DFT results

r²SCAN predicts that LiBS3 (space group Aea2) has a volume of 20.0 Å3/atom. GGA-PBE predicts that Rb2NaMnF6 (space group I4/mmm) has a volume of 16.1 Å3/atom. In experiments on Rb2NaMnF6 (I4/mmm), the volume is 15.15 Å³/atom (diffraction). r²SCAN0 predicts that RaSr2Cl6 (space group Immm) has a volume of 30.6 Å3/atom. GGA-PBE gives Li2MnH5 (space group Cmcm) a volume of 6.9 Å3/atom. GGA-PBE gives BaCr2Cl6 (space group Cmcm) a volume of 26.2 Å3/atom. GGA-PBE gives NbNiAs2 (space group Pnma) a volume of 15.7 Å3/atom. In the lab, it shows a volume of 15.42 Å³/atom (diffraction). r²SCAN predicts that Cu2ZnTcO6 (space group P1) has a volume of 10.6 Å3/atom. GGA-PBE predicts that NbBr4 (space group C2/m) has a volume of 36.8 Å3/atom.